Crystal	Symmetry	Case	measured	Method	Remark	Result
ordered GaTe0.5Se0.5	R3m, #160	2D form, 2 layers	-	PBEsol+D3	doubtful	IP 5.52 eV
Lu	P63/mmc	(0001) surface, 16.4 Å film	Lu (P63/mmc): work function 3.3 eV (experimental value quoted from Michaelson's 1977 compilation)	DFT-PBE	-	vacuum work function 3.35 eV